First-principles data

* Sn2InAgLi4 (R-3m), uniaxially strained by +0.75% along [11-20]: DFT-PBE density of states within about 0.2 eV of the Fermi energy 0.336 states/eV per atom, elastic strain energy 0.129 meV/atom, uniaxial stress σ (positive in tension) 0.375 GPa
* SnC (P63mc): DFT-PBE cell volume per atom 16.4 Å³ per atom
* hcp Os, (11-20) plane strained biaxially by +3%: SevenNet-l3i5 (machine-learned potential) elastic strain energy 42.23 meV/atom, mean in-plane stress (negative in compression) 15.45 GPa
* ReW3 (Immm), uniaxially strained by -1.6% along [010]: DFT (r2SCAN) density of states within about 0.2 eV of the Fermi energy 0.575 states/eV per atom, average v_F 6.543 10⁵ m/s, elastic strain energy 5.405 meV/atom, uniaxial stress σ (positive in tension) -6.752 GPa
* TiRb2F6 (P-3m1): DFT (r2SCAN) volumetric mass density 3.853 g/cm^3, mean NN distance 2.115 Å, length of lattice vector a 5.907 Å, c lattice constant 4.746 Å, average Rb-site bond length (12 nearest neighbors) 2.994 Å [experiment: density = 3.6 g/cm³]
* MnNb (Cmmm): DFT-PBEsol heat of formation 0.09 eV atom⁻¹
* WV3O8 (C2/m): DFT-PBEsol density of states within about 0.4 eV of the Fermi energy 0.539 states/eV per atom, degree of spin polarisation around E_F 58.16 %, largest on-site spin moment 1.084 μB
* ZrO2 (P42/nmc), -1.2% biaxial strain in the (001) plane: hybrid DFT (HSE06) calculated E_g (direct) 5.913 eV [experiment: ZrO2 (tetragonal, P42/nmc): smallest direct gap = 5.87 eV (film, nanostructure, 5 nm layers in Al2O3 nanolaminate, Al2O3 absorption subtracted, optical transmission and reflection)]
* InGaTeSe (P2/m): DFT-PBE density of states within about 0.4 eV of the Fermi energy 0.391 states/eV per atom
* GaAlV2O6 (R3): PET-OMat-S (machine-learned potential) cell volume per atom 10.1 Å³ per atom
* BiSbN2F2, sheet: DFT-PBEsol mean NN distance 2.066 Å, thickness excluding van der Waals radii 4.690 Å, length of lattice vector a 5.495 Å, cell length b 5.526 Å, average Sb-site bond length (4 nearest neighbors) 2.019 Å
* SnHfGe2O8 (I-4): mBJ (remark: doubtful) hole eff. mass (directional harmonic avg.) 1.614 m_0
* NiCo2Si (Fm-3m): DFT-PBEsol (remark: doubtful: the cell is unstable against strain in DFT) elastic constant C11 210.3 GPa, elastic constant C12 238.6 GPa, elastic constant C44 146.4 GPa
* ZnHgCdSe3 (P3m1): PBEsol+D3(BJ) heat of formation -0.39 eV atom⁻¹
* Pb3RbCs2I9 (P-3m1): DFT-PBE volumetric mass density 4.488 g/cm^3, mean NN distance 3.452 Å, length of lattice vector a 9.037 Å, c lattice constant 11.06 Å, average Pb-site bond length (6 nearest neighbors) 3.195 Å
* ZrSiO4 (F-43m), (110) plane strained biaxially by -1.5%: AM05 cell volume per atom 23.2 Å³ per atom [experiment: unstrained ZrSiO4 (I41/amd): volume = 10.90 Å³/atom (diffraction)]